{"compound": "TcBa2H7", "space_group": "Cm, monoclinic", "method": "optB88-vdW", "computed electronic band gap [eV]": 1.48}
{"compound": "AuScMg2", "space_group": "F-43m, cubic", "method": "r2SCAN+SOC", "computed electronic band gap [eV]": 0.00}
{"compound": "LiC2S2", "space_group": "C2/m, monoclinic", "method": "HSE", "computed electronic band gap [eV]": 1.73}
{"compound": "cubic BP", "system": "-1.6% [001] uniaxial strain", "method": "TASK", "computed electronic band gap [eV]": 1.14, "experiment": "unstrained BP (F-43m): band gap = 2.0 eV (300 K)"}
{"compound": "SnFr2Cl4", "space_group": "I4/mmm, tetragonal", "method": "HSE", "computed electronic band gap [eV]": 2.25}
{"compound": "CuInSO", "space_group": "C2/m", "method": "DD-r2SCANH", "computed electronic band gap [eV]": 2.10}
{"compound": "RhVMo2", "space_group": "P4/mmm, tetragonal", "method": "HSE12", "computed electronic band gap [eV]": 0.00}
{"compound": "PbSnCs4Sb4", "space_group": "I222, orthorhombic", "method": "r²SCAN", "computed electronic band gap [eV]": 0.53}
{"compound": "TiCu2Ag2Te4", "space_group": "I-42m, tetragonal", "system": "under biaxial strain of +0.75% in the (001) plane", "method": "r2SCAN0", "computed electronic band gap [eV]": 2.44}
{"compound": "Ag2GeS3", "space_group": "Cc", "system": "-1% biaxial strain in the (010) plane", "method": "HSE03", "computed electronic band gap [eV]": 1.46, "experiment": "unstrained Ag2GeS3 (Cmc21): band gap = 2.04 eV (powder, UV-vis diffuse reflectance)"}
{"compound": "YSc3In2N6", "space_group": "P3m1", "system": "+4.5% biaxial strain in the (10-10) plane", "method": "HISS", "computed electronic band gap [eV]": 1.84}
{"compound": "ordered Si0.25Ge0.75TeI", "space_group": "P1, triclinic", "method": "HSE12s", "computed electronic band gap [eV]": 0.87}
{"compound": "ScZrAu6", "space_group": "P4/mmm", "system": "on the lattice of ScZrRh6", "method": "GGA-PBEsol", "computed electronic band gap [eV]": 0.00}
{"compound": "Zr2MoAg", "space_group": "P4/mmm", "method": "PBEsol+DMFT", "computed electronic band gap [eV]": 0.00}
{"compound": "ZrSn2GeO8", "space_group": "I-4", "method": "PBEsol0", "computed electronic band gap [eV]": 4.92}
{"compound": "Ga3AlAsSb3", "space_group": "Pmm2", "system": "-2.4% biaxial strain in the (100) plane", "method": "DFT-LDA", "computed electronic band gap [eV]": 0.27}
{"compound": "PdTe5", "space_group": "P2/m, monoclinic", "method": "r2SCAN+SOC", "computed electronic band gap [eV]": 0.00}
{"compound": "ordered SrLuCuSe1.5S1.5", "space_group": "Cm, monoclinic", "system": "+1.5% [010] uniaxial strain", "method": "PBEsol+D3(BJ)", "computed electronic band gap [eV]": 1.14}
{"compound": "ZnHgS2", "space_group": "Pmn21", "system": "-0.75% biaxial strain in the (001) plane", "method": "M06-2X", "computed electronic band gap [eV]": 3.94}
{"compound": "ZnFr2H4", "space_group": "I4/mmm, tetragonal", "method": "HSE", "computed electronic band gap [eV]": 2.11}
{"compound": "Pd2Sn2Se5S", "space_group": "Cm", "method": "DFT-LDA", "computed electronic band gap [eV]": 0.58}
{"compound": "AlN", "system": "under biaxial strain of -1.5% in the (11-20) plane", "method": "HSE", "computed electronic band gap [eV]": 5.73, "experiment": "unstrained AlN (2H, P63mc): band gap = 6.2 eV (300 K)"}
{"compound": "Cs3F2Cl", "space_group": "P-3m1, trigonal", "method": "WC", "computed electronic band gap [eV]": 4.89}
{"compound": "RhCsRb2F6", "space_group": "Fm-3m, cubic", "method": "HSE", "computed electronic band gap [eV]": 4.79}
{"compound": "K3AuC4N4", "space_group": "R3c", "method": "evGW@r2SCAN", "computed electronic band gap [eV]": 7.89}
{"compound": "TiTaHfRu3", "space_group": "P3m1", "method": "r²SCAN", "computed electronic band gap [eV]": 0.00}
{"compound": "half-Heusler IrNbGe", "method": "rSCAN", "computed electronic band gap [eV]": 0.83}
{"compound": "ZrCdAg2Te4", "space_group": "I-42m, tetragonal", "method": "HSE03", "computed electronic band gap [eV]": 1.13}
{"compound": "anti-Ruddlesden-Popper Ca4Sb2O", "space_group": "I4/mmm, tetragonal", "method": "LC-ωPBE", "computed electronic band gap [eV]": 5.79}
{"compound": "Ru3ZrSc2Si3", "space_group": "Amm2, orthorhombic", "method": "mBEEF", "computed electronic band gap [eV]": 0.00}
{"compound": "defect chalcopyrite Ga2ZnTe4", "space_group": "I-4, tetragonal", "method": "revPBE0", "computed electronic band gap [eV]": 2.58, "experiment": "band gap = 1.35 eV (defect chalcopyrite, 298 K, structure uncertain)"}
{"compound": "ordered In0.75Ga0.25Se0.5S0.5", "space_group": "R3m, rhombohedral", "system": "+3% [11-20] uniaxial strain", "method": "rVV10", "remark": "doubtful: the gap is so narrow that the bands may be crossed or inverted", "computed electronic band gap [eV]": 0.14}